Q: What does PBEsol+D3 give for inverse perovskite Sr₃SnO?
A: The energy of formation is -1.6 eV per atom.

Task: estimate the HSE06 result for YNi2SiGe (P4/nmm) (1 + 1 superlattice).
Answer: density of states within about 0.4 eV of the Fermi level 0.388 states/eV per atom

Q: What does HSE06 give for MgCdTe2 (C2/m) (remark: doubtful: it includes the strain energy of another functional's geometry)?
A: The energy of formation is -0.7 eV per atom.

Task: estimate the PBEsol result for Pd1 Ta1 V1 (P4mm, No. 99) (superlattice, 1/1 stacking) (remark: doubtful).
Answer: refractive index at 589 nm 3.551

Task: estimate the r2SCAN result for Ge1 Ni1 Pt1 Sr1 (P2/c, No. 13) (superlattice, 2/2 stacking).
Answer: density of states within about 0.4 eV of the Fermi level 0.486 states/eV per atom

Experimentally, SnO2 (P42/mnm) has a C44 of 103.1 GPa (single crystal, 300 K), a Poisson's ratio of 0.29 (single crystal, Voigt-Reuss-Hill average of ultrasonic elastic constants), a longitudinal speed of sound of 7.046 km/s (single crystal, Voigt-Reuss-Hill average of ultrasonic elastic constants), a transverse speed of sound of 3.84 km/s (rutile) and a Debye temperature of 555 K (single crystal, from elastic constants, from ultrasonic elastic constants).
Task: estimate the PBEsol result for rutile SnO2 (P42/mnm).
Answer: elastic constant C44 89.12 GPa, Poisson's ratio (Hill average) 0.300, longitudinal speed of sound in a polycrystal 6.711 km/s, transverse speed of sound in a polycrystal 3.585 km/s and elastic Debye temperature 517.7 K

Task: estimate the rVV10 result for a two-dimensional (2D) nanosheet of Pb1 Se2 Sn1 (double layer, 180° relative rotation, Pb over a deeper Se site).
Answer: density of states within about 0.2 eV of the Fermi level 0.360 states/eV per atom and binding energy of the two layers 0.675 J/m²

Task: estimate the LDA result for Co1 Fe1 Ni2 (P4/mmm, No. 123) (remark: doubtful: it includes the strain energy of another functional's geometry).
Answer: energy of formation 0.0 eV per atom

Task: estimate the MS0 result for Al1 Ga1 Sn4 Y4 (Pmmm, No. 47) (superlattice, 1/1 stacking).
Answer: density of states within about 0.4 eV of the Fermi level 0.457 states/eV per atom

Q: What does PBEsol give for Al1 Cu2 Ga1 O4 (P3̄m1, No. 164) (superlattice, 1/1 stacking)?
A: The elastic Debye temperature is 539.6 K.

Q: What does vdW-DF-C09 give for Hf1 Te8 Ti2 Zr1 (P2/m, No. 10) (superlattice, 2/2 stacking) (remark: doubtful: it includes the strain energy of another functional's geometry)?
A: The energy of formation is -0.8 eV per atom.

Q: What does r²SCAN+rVV10 give for Ca2PN3 (Cmc21)?
A: The onset of strong absorption (10 per μm) is 3.744 eV, the reflectance at 589 nm is 14.20 %, the refractive index at 589 nm is 2.209, the extinction coefficient at 589 nm is 0.000, the refractive index at 193 nm is 2.401 and the extinction coefficient at 193 nm is 1.035.